Simulation summary

GeSSe in P-3m1, no. 164 by SCAN -> calculated E_gap 0.2 eV
O5Sr2W in C2/c, no. 15 by DFT (PBEsol) -> calculated E_gap 2.4 eV; vs experimental value: O5Sr2W (Pna21): band gap = 4.0 eV (powder, UV-vis diffuse reflectance)